With PET-OMat-S (machine-learned potential), we obtain for Ti2AlInN (P2/m, monoclinic) (1/1 SL) an average volume per atom of 15.6 Å^3/atom.
With PBEsol, we obtain for hexagonal dichromium nitride an E_form of -0.54 eV atom⁻¹. When it is measured, the formation enthalpy is -126 kJ/mol, or -0.435 eV/atom (298 K).
With HSE06, we obtain for KInAs (C2/m, monoclinic) a theoretical band gap Eg of 0.82 eV.
With SevenNet-0 (machine-learned potential), we obtain for Ti6SnGeN2 (Amm2) (1 + 1 superlattice) an average volume per atom of 14.5 Å^3/atom.
Calculations on Ca2MoSeO8 (I-4, tetragonal) (1/1 SL) with HSE06 yield an E_form of -2.16 eV atom⁻¹.
Calculations on Zr2Fe7 (C2/m, monoclinic) with PBEsol yield an average DOS within approximately ±0.4 eV of the Fermi level of 1.065 states/eV per atom, a spin polarisation of the electronic states near the Fermi level of -21.50 % and a largest local spin magnetic moment μ_spin of 2.129 μ_B.
Calculations on a sheet of In2SeS (two layers, parallel, S over a hollow) with rev-vdW-DF2 (remark: doubtful) yield an ionization potential (IP) of 5.86 eV.
Calculations on LiYbAg2SbP (P3m1, trigonal) (1/1 SL) with HSE06 yield an average volume per atom of 20.4 Å^3/atom.
Calculations on Ni2Al3 (I4/mmm) with r2SCAN yield an average DOS within approximately ±0.4 eV of the Fermi level of 0.266 states/eV per atom.
Calculations on Li2PbPH (Cmcm, orthorhombic) with PBEsol yield an average DOS within approximately ±0.4 eV of the Fermi level of 0.167 states/eV per atom.
With MS2, we obtain for ordered PbSbO2I0.5Cl0.5 (Amm2, orthorhombic) a mh* (harmonic average over directions) of 1.941 m_e.
With r2SCAN, we obtain for Zr2Ge (I4/mcm) an E_form of -0.82 eV atom⁻¹.
Calculations on Ti2Si (I4/mcm, tetragonal) with rMS-RPBEl (remark: doubtful: it includes the strain energy of another functional's geometry) yield an E_form of -0.68 eV atom⁻¹.
With HSE06, we obtain for B2 PdCu (Pm-3m) an E_form of -0.22 eV atom⁻¹. Experimentally, it has a formation enthalpy of -25.3 kJ/mol, or -0.131 eV/atom.
With HSE06, we obtain for TiRhCu2Ni2 (Imm2) (1 + 1 superlattice) a theoretical band gap Eg of 0.00 eV.
With PET-MAD-S 1.6 (machine-learned potential), we obtain for rock-salt zirconium carbide (Fm-3m, cubic) a modulus of rigidity (Hill average) of 155.4 GPa, a Young's modulus (Voigt–Reuss–Hill average) of 374.0 GPa, an elastic constant C11 of 450.6 GPa, an elastic constant C12 of 90.10 GPa, an elastic constant C44 of 140.7 GPa and a Poisson's ratio from the Hill-averaged bulk and shear moduli of 0.203. In the lab, ZrC (Fm-3m) shows a shear modulus of 170 GPa (cubic, 293 K, polycrystal average from single-crystal data), a Young's modulus of 400 GPa (B1), a C11 of 472 GPa (cubic, single crystal, 298 K), a C12 of 98.7 GPa (cubic, single crystal, 298 K), a C44 of 159.3 GPa (rock salt, single crystal) and a Poisson's ratio of 0.196 (cubic, 293 K, polycrystal average from single-crystal data).
With PBEsol, we obtain for CrHfCN (Pmma, orthorhombic) (2/2 SL) a compression modulus of 245 GPa.
With PBEsol, we obtain for Fe3Co3Pt2 (Pmm2, orthorhombic) (1/1 SL) an E_form of -0.05 eV atom⁻¹.
Calculations on MgPd3Cu2 (P-3m1, trigonal) with LAK yield an average DOS within approximately ±0.4 eV of the Fermi level of 0.210 states/eV per atom.
With HSE06, we obtain for ZnSnAsP (I212121) (1 + 1 superlattice) a me* of 0.07 m_e.
With PET-OMat-S (machine-learned potential), we obtain for ordered Mg0.5Zn0.5S0.5Se0.25Te0.25 (Pmm2, orthorhombic) (1/1 SL) an average volume per atom of 24.9 Å^3/atom.
With HSE06, we obtain for Sc2HfIn (P4/mmm, tetragonal) an E_form of -0.27 eV atom⁻¹.
With SevenNet-l3i5 (machine-learned potential), we obtain for Li2MnBr2Cl2 (Cmmm, orthorhombic) (1/1 SL) a compression modulus of 20 GPa.
With PBEsol, we obtain for UCo2Ni2Sn (P-4m2) (2 + 2 superlattice) a magnetic moment per atom of 0.03 Bohr magnetons per atom.